Experiment gives Mg3P2 (Pn-3m) a volume of 20.75 Å³/atom (diffraction). magnesium phosphide (Mg3P2) [Pn-3m] was studied in r2SCAN, where its volume per atom equals 21.4 Å3/atom.
As measured, NiSi (orthorhombic Pnma) has a = 5.178, b = 3.331 Å (Pnma setting, powder XRD, on the paper's own axes). Within PBEsol, MnP-type nickel monosilicide (under -0.5% of biaxial strain in the (001) plane) is found to have a unit-cell edge length a of 5.113 angstrom, a length of lattice vector b of 3.299 angstrom and a length of lattice vector c of 5.576 angstrom.